Calculated properties

hexagonal TiPdSi (10-10) surface (No. 189), 14.7 Å thick layer / HSE06 / calculated band gap: 0.00 eV
hexagonal BN (No. 187) / GW (G₀W₀@r²SCAN) / calculated band gap: 6.30 eV [measured: optical gap = 6.04 eV (deep-UV cryogenic micro-photoluminescence of the exciton)]
monoclinic MoP2 (No. 4) / PBEsol / calculated band gap: 0.00 eV [measured: MoP2 (orthorhombic Cmc21): band gap = 0 eV (metallic, no gap)]
trigonal KMnSbI6 (11-20) surface (No. 149), 3.8 Å thick layer / PBEsol+DMFT (remark: doubtful: a label or description may not fit the structure that was computed) / calculated band gap: 2.02 eV
monoclinic K3Na3Cd3Sn2PbS12 (No. 5) / TPSSh / calculated band gap: 2.41 eV
monoclinic WMoS2Te2 (No. 10), nanosheet, 1 layer thick / HSE06+D3 / calculated band gap: 1.75 eV
InPbClI2 (Cmcm), sheet, 1 layer / SOGGA / calculated band gap: 2.06 eV
triclinic Hf2ZrS5Te (No. 1) / LDA / calculated band gap: 0.54 eV
hexagonal Sc4ZnC2Bi (No. 187) / TASK / calculated band gap: 0.00 eV
ScHf3C2S2 (P3m1), (11-20) surface, 8.4 Å film / HSE06 / calculated band gap: 0.00 eV
Sr3Al2Sn2 (Immm), (100) surface, 4.5 Å film / rev-vdW-DF2 / calculated band gap: 0.00 eV
Cr2ZrS4, thin (001)-oriented layer, approximately 11 Å thick, indexed in the ordered unit cell, with Te on the outermost S sites / HSE06 / calculated band gap: 0.00 eV
tetragonal Fe3IrAl4 (No. 123) / PBEsol / calculated band gap: 0.00 eV
orthorhombic RuNi5 (010) surface (No. 59), 15.0 Å thick layer / HISS / calculated band gap: 0.00 eV
trigonal Cd2HgS3 (No. 156) / SCAN / calculated band gap: 0.62 eV
monoclinic Cu2AlInS4 (No. 5) / B3PW91 / calculated band gap: 2.44 eV
monoclinic BaO6Br2 (010) surface (No. 15), 8.1 Å thick layer / r²SCAN+rVV10 / calculated band gap: 4.57 eV
TiNiGe2 (P4/nmm), (100) surface, 3.7 Å film / HSE06 / calculated band gap: 0.00 eV
monoclinic CsLiCd3O4 (010) surface (No. 8), 5.6 Å thick layer / HSE06 / calculated band gap: 2.18 eV
trigonal CaSn2Te3 (11-20) surface (No. 164), 11.1 Å thick layer / r²SCAN / calculated band gap: 0.56 eV
tetragonal Zr8CuNiGa2 (No. 89) / HSE06 / calculated band gap: 0.00 eV
oP10-FeB4 / HISS / calculated band gap: 0.00 eV [measured: band gap = 0 eV (a metal, no gap)]
orthorhombic Ti5Sb (100) surface (No. 65), 12.0 Å thick layer / HSE06 / calculated band gap: 0.00 eV
Zr2TiN (Immm), (010) surface, 6.1 Å film / HSE06 / calculated band gap: 0.00 eV